Simulation summary

The (010) facet of AuCuSn2 [Pnnm, no. 58] (7.3 Å thin film) was studied in PBEsol, where its calculated band gap E_g equals 0.0 eV. Within PBE, the (010) facet of Ca2PtZn [Amm2, no. 38] (4.2 Å thin film) is found to have an average nearest-neighbor distance of 2.702 angstrom, a geometric slab thickness excluding atomic radii of 3.094 angstrom and a shortest nearest-neighbor distance of 2.544 angstrom. Within HSEsol, the (100) surface of InGa2As3 [Imm2] (8.2 Å film) is found to have a calculated direct band gap of 1.744 eV. C_As (site 2 of 2) in ordered NbAs0.75P0.25 [C2, no. 5] (1/12 substitution) was studied in PET-OMat-S (machine-learned potential), where its substitutional energy equals 1.8 eV. The (001) facet of Mn [P4132, no. 213] (4.4 Å thin film) was studied in PBE (remark: doubtful: it includes the strain energy of another functional's geometry), where its surface energy per unit area equals 3.3 J m⁻². The (100) facet of Sc2InN3 [C2/m, no. 12] (20.4 Å thin film) was studied in LDA (remark: doubtful: it includes the strain energy of another functional's geometry), where its surface energy per unit area equals 1.2 J m⁻². Within PET-OMAD-S (machine-learned potential), the (010) facet of Ta2NbP3 [Amm2, no. 38] (8.2 Å thin film) (remark: doubtful: the cell's symmetry or starting geometry may have kept it from a lower structure) is found to have a surface energy per unit area of 2.5 J m⁻². Measurements on bulk SrCl2 (Fm-3m) find a band gap of 7.5 eV (Cl K and L2). Within PBE, the (111) facet of fluorite-type SrCl2 [Fm-3m, no. 225] (16.0 Å thin film) is found to have a calculated direct band gap of 5.280 eV. An ultrathin sheet of ordered As2Te0.5Se2.5 was studied in PET-OMAD-S (machine-learned potential), where its E_mix (reference: As2Se3 and As2Te3 sheets of the same type) equals 5.455 meV per atom. Measurements on the (10-10) surface of GaN (P63mc) find an electron affinity of 4.06 eV ((10-10) face, scanning tunnelling spectroscopy in vacuum). The (10-10) surface of wurtzite GaN [P63mc] (11.2 Å film) was studied in r²SCAN+D3(BJ), where its E_vac − E_CBM equals 4.1 eV. Within PET-OMAD-S (machine-learned potential), Ga3As2Sb [Imm2, no. 44] is found to have an atomic volume of 25 Å^3/atom. The (100) facet of Ga2InPAs2 [I-4m2, no. 119] (6.1 Å thin film) was studied in PBE, where its E_vac − E_VBM equals 4.9 eV. Within HSE06, 4H-Ge is found to have a calculated HOMO-LUMO gap of 0.187 eV. The (11-20) facet of PbCdS2 [R-3m, no. 166] (4.0 Å thin film) was studied in PBE+D3, where its calculated band gap E_g equals 1.9 eV. Measurements on Si3N4 (phase not stated) find a mean surface energy of 1.8 J/m² (clean powder). Within PET-OMAD-S (machine-learned potential), the (0001) facet of β-Si3N4 [P63/m, no. 176] (7.3 Å thin film) is found to have a surface energy per unit area of 2.8 J m⁻². The (11-20) surface of TiNb3C2N2 [P-6m2] (7.6 Å film) was studied in WC, where its density of states N(E) averaged over approximately E_F ± 0.2 eV equals 0.733 states/eV per atom. Within PBE, an ultrathin sheet of ordered GeS0.5Se0.5 is found to have a lattice parameter a of 3.845 angstrom, a lattice constant b of 8.646 angstrom and a thickness between the outermost atoms of 2.636 angstrom. Within SevenNet-0 (machine-learned potential), PdNiSi [P3m1, no. 156] (remark: without LO-TO splitting) is found to have a maximum zone-center phonon frequency (no LO-TO splitting) of 340 cm⁻¹. The (110) facet of IrRh [Pmmm, no. 47] (8.9 Å thin film) was studied in PBE, where its average nearest-neighbor distance equals 2.690 angstrom, its geometric slab thickness excluding atomic radii equals 6.596 angstrom and its shortest nearest-neighbor distance equals 2.685 angstrom. Measurements on NiAl (Pm-3m) find a work function of 4.8 eV (single crystal, (110) face). The (10-10) facet of NiAl [R-3m, no. 166] (3.9 Å thin film) was studied in PBE, where its work function φ equals 4.6 eV. Within r2SCAN, neutral P_i in marcasite RuP2 (24-atom simulation cell) is found to have a maximum atomic displacement in the host lattice of 0.496 angstrom. Neutral V_N (next to 2 Al and 3 Sc) in ordered Sc0.5Al0.5N [P-6m2, no. 187] (48-atom simulation cell) was studied in LDA (remark: doubtful: the moment doesn't fit the electron count, so bands are partly filled on this k-mesh), where its total magnetic moment per cell equals 0.630 μ_B and its largest local spin magnetic moment μ_spin equals 0.035 μ_B. Within r2SCAN, Co_Ti (site 2 of 2) in Ti2NbVO8 [P1, no. 1] (1/6 substitution) is found to have a calculated HOMO-LUMO gap of 0.251 eV. Within LDA, the (11-20) facet of ordered Mg0.5Zn0.5Se [P3m1, no. 156] (10.2 Å thin film) is found to have a calculated band gap E_g of 2.2 eV. Within PBE, HfTi2SnO8 [P3m1, no. 156] is found to have a mass density of 2.649 g/cc, an average nearest-neighbor distance of 1.844 angstrom, a lattice parameter a of 6.137 angstrom, a unit-cell edge length c of 10.01 angstrom, an average distance from Ti to its 4 nearest neighbors of 1.814 angstrom and an average distance from Sn to its 4 nearest neighbors of 1.943 angstrom. When Pd (fcc, Fm-3m) is measured, the mean surface energy is 2.1 J/m². Within PW91, the (001) facet of fcc Pd (9.7 Å thin film) (remark: doubtful: it includes the strain energy of another functional's geometry) is found to have a surface energy per unit area of 1.5 J m⁻². Neutral V_Ba (site 1 of 2) in Ba2SrTi3O9 [Pm, no. 6] (30-atom simulation cell) was studied in r2SCAN, where its average nearest-neighbor outward relaxation at the defect site equals 0.024 angstrom and its maximum atomic displacement in the host lattice equals 0.120 angstrom. Ni2CuSn [Cmcm, no. 63] was studied in LDA, where its density of states N(E) averaged over approximately E_F ± 0.2 eV equals 0.571 states/eV per atom. Within PBEsol, the (11-20) surface of GeSb2Se4 [R-3m] (5.7 Å film) is found to have an average nearest-neighbor distance of 2.504 angstrom, a geometric slab thickness excluding atomic radii of 4.454 angstrom and a shortest nearest-neighbor distance of 2.318 angstrom. The (0001) facet of C40 CrSi2 (10.6 Å thin film) was studied in PET-OMat-S (machine-learned potential), where its surface energy per unit area equals 1.6 J m⁻². ThFePb [P-62m] was studied in r2SCAN, where its magnetic moment equals 0.5 μB per atom. The (11-20) facet of RuCuAl4 [R-3m, no. 166] (4.1 Å thin film) was studied in r2SCAN, where its work function φ equals 4.4 eV.